Co2InAlO6 (C2) was studied in r2SCAN+U, where its formation energy equals -1.88 eV/atom. Within DFT-r2SCAN, WVCoN<sub>4</sub> (P2/m) is found to have a formation energy of -0.24 eV/atom. Ti7MnC8 (Fm-3m) was studied in DFT-r2SCAN, where its formation energy equals -0.82 eV/atom. AsTeO<sub>4</sub>Br (P2<sub>1</sub>/m) was studied in r2SCAN+rVV10, where its formation energy equals -1.04 eV/atom. Within r2SCAN+U, Fe<sub>2</sub>BiAsO<sub>6</sub> (Cmc2<sub>1</sub>) is found to have a formation energy of -1.49 eV/atom. MoHfCl<sub>8</sub> (P2) was studied in r2SCAN+U+rVV10, where its formation energy equals -1.56 eV/atom. Within r2SCAN+U, TcRuFeO<sub>6</sub> (C2) is found to have a formation energy of -1.50 eV/atom. Within r2SCAN+rVV10, V<sub>2</sub>O<sub>5</sub> (F-43m) is found to have a formation energy of -2.22 eV/atom. As measured, V2O5 (Pmmn) has a formation enthalpy of -1550 kJ/mol (298 K, Kubaschewski thermochemical tables). Zr2SnS6 (C2/m) was studied in r2SCAN+rVV10, where its formation energy equals -1.31 eV/atom. Within DFT-r2SCAN, ScGeBO<sub>5</sub> (P-1) is found to have a formation energy of -2.68 eV/atom. Within r2SCAN+rVV10, SnWO5 (P-1) is found to have a formation energy of -2.13 eV/atom. Within DFT-r2SCAN, RuAlO<sub>3</sub> (C2/m) is found to have a formation energy of -2.02 eV/atom. MnFeB2 (I41md) was studied in DFT-PBEsol, where its formation energy equals -0.48 eV/atom. Within r2SCAN+rVV10, Sc<sub>2</sub>SbNSe<sub>3</sub> (P-3m1) is found to have a formation energy of -1.18 eV/atom. Within DFT-r2SCAN, P<sub>2</sub>SeS<sub>4</sub> (I-4) is found to have a formation energy of -0.14 eV/atom. Ga<sub>2</sub>InAuO<sub>6</sub> (P-1) was studied in DFT-r2SCAN, where its formation energy equals -1.54 eV/atom. Within r2SCAN+rVV10, Mg<sub>2</sub>FeO<sub>5</sub>H<sub>2</sub> (P6<sub>3</sub>/mmc) is found to have a formation energy of -1.98 eV/atom. Within r2SCAN+U, WMn<sub>2</sub>O<sub>5</sub> (P1) is found to have a formation energy of -2.14 eV/atom. AlV<sub>2</sub>As<sub>3</sub> (C2) was studied in r2SCAN+rVV10, where its formation energy equals -0.59 eV/atom. RuW<sub>2</sub>C (P-3m1) was studied in DFT-r2SCAN, where its formation energy equals 0.05 eV/atom. Within r2SCAN+U, NiF (P4<sub>2</sub>/mmc) is found to have a formation energy of -1.08 eV/atom. WZr (Fd-3m) was studied in DFT-r2SCAN, where its formation energy equals -0.04 eV/atom. Within r2SCAN+U, V<sub>2</sub>GaO<sub>5</sub> (P-1) is found to have a formation energy of -2.40 eV/atom. ScCoSn (P4/nmm) was studied in DFT-r2SCAN, where its formation energy equals -0.46 eV/atom.